cubic Mg1 S2 (space group Pa-3); r²SCAN; mean electronic relative permittivity: 5.139; long-wavelength refractive index (mean over directions): 2.267; birefringence (extraordinary less ordinary index): 0.000
Cs2Sr2PBi (space group P4mm), +1.5% biaxial strain in the (100) plane; r²SCAN (remark: doubtful); mean electronic relative permittivity: 5.706; long-wavelength refractive index (mean over directions): 2.389
tetragonal Lu1 Mg1 N1 O1 (space group P4/mmm); r²SCAN (remark: doubtful: two programs disagree under PBEsol); mean electronic relative permittivity: 5.866; long-wavelength refractive index (mean over directions): 2.422
monoclinic As2 In1 Na1 O7 (space group C2); r2SCAN+D3(BJ); mean electronic relative permittivity: 3.096; long-wavelength refractive index (mean over directions): 1.760
Be4SiC3N8 (space group C2); GGA-PBEsol; mean electronic relative permittivity: 3.941; long-wavelength refractive index (mean over directions): 1.985
rhombohedral Ag1 Sc1 Se2 (space group R3m), under uniaxial strain of +1.5% in the [0001] direction; r2SCAN+D3(BJ)-ATM; mean electronic relative permittivity: 8.421; long-wavelength refractive index (mean over directions): 2.902
rhombohedral B1 Be2 F2 K1 O3 (space group R32), -1.5% isotropic strain within the (10-10) plane; r2SCAN+D3(BJ); mean electronic relative permittivity: 2.167; long-wavelength refractive index (mean over directions): 1.472 [experimental value: unstrained B1 Be2 F2 K1 O3 (R32): refractive index 1.492 (at 400 nm, in the basal plane)]
monoclinic H2 La2 S1 Se1 Te2 (space group Pm); GGA-PBEsol; mean electronic relative permittivity: 7.479; long-wavelength refractive index (mean over directions): 2.735
monoclinic LaTe2 (lanthanum ditelluride) (space group C2/m), under uniaxial strain of -0.75% in the [100] direction; r²SCAN (remark: doubtful); mean electronic relative permittivity: 11.19; long-wavelength refractive index (mean over directions): 3.345
monoclinic Cs3 Cu2 P2 Rb1 (space group Pm); GGA-PBEsol (remark: doubtful); mean electronic relative permittivity: 7.216; long-wavelength refractive index (mean over directions): 2.686
orthorhombic Cs1 In1 Nb1 Te4 Tl1 (space group I222); GGA-PBEsol (remark: doubtful); mean electronic relative permittivity: 9.644; long-wavelength refractive index (mean over directions): 3.106
CsTaOCl4 (space group C2); r2SCAN+D3(BJ)-ATM; mean electronic relative permittivity: 3.304; long-wavelength refractive index (mean over directions): 1.818
monoclinic Ga2 In1 N5 Sc2 (space group C2/m); GGA-PBEsol; mean electronic relative permittivity: 9.195; long-wavelength refractive index (mean over directions): 3.032
tetragonal Ba1 Cl5 F1 Si1 (space group I4mm); GGA-PBEsol; mean electronic relative permittivity: 2.565; long-wavelength refractive index (mean over directions): 1.601; birefringence (extraordinary less ordinary index): -0.085
Mg2Cd2Zn2Te5S (space group C2); r2SCAN+D4; mean electronic relative permittivity: 6.466; long-wavelength refractive index (mean over directions): 2.543
Sc2S3 (space group R-3c), +1.6% biaxial strain in the (11-20) plane; EV93; mean electronic relative permittivity: 7.582; long-wavelength refractive index (mean over directions): 2.754